When CrMnPt2Cd2 (Pm) is calculated with PET-OMat-S (machine-learned potential), the volume per atom is 21.2 Å³/atom.

We ran GGA-PBEsol on RbTlO (No. 129) and found that its volume per atom is 30.9 Å³/atom.

In the lab, MoN (P63mc) shows a volume of 10.01 Å³/atom (diffraction). We ran PET-MAD-S 1.6 (machine-learned potential) on delta1-MoN and found that its volume per atom is 10.1 Å³/atom.

When BaSrHfTiO₆ (No. 216) is calculated with MACE-MPA-0 (machine-learned potential), the volume per atom is 13.6 Å³/atom.

When CdPd6Au (P4/mmm) is calculated with GGA-PBEsol, the volume per atom is 15.3 Å³/atom.

When ZrTi₃O₈ (No. 65) is calculated with r²SCAN+rVV10, the volume per atom is 10.9 Å³/atom.

We ran PBEsol+D3(BJ) on Ga₂TeSe (No. 160) and found that its volume per atom is 26.1 Å³/atom.

We ran r²SCAN on HfZr₅N₆ (No. 187) (+1.2% (101̄0) biaxial strain) and found that its volume per atom is 12.2 Å³/atom.

We ran MACE-MPA-0 (machine-learned potential) on NaLiTa₂O₆ (No. 146) (-1.5% [11̄00] uniaxial strain) and found that its volume per atom is 11.6 Å³/atom.

When WMoO6 (P4mm) (at 3 GPa) is calculated with GGA-PBE, the volume per atom is 14.0 Å³/atom.

When Rb₂K₂Mn₃O₆ (No. 12) is calculated with PBE+U, the volume per atom is 20.3 Å³/atom.

When RbCdF₃ (No. 221) is calculated with LAK, the volume per atom is 17.6 Å³/atom.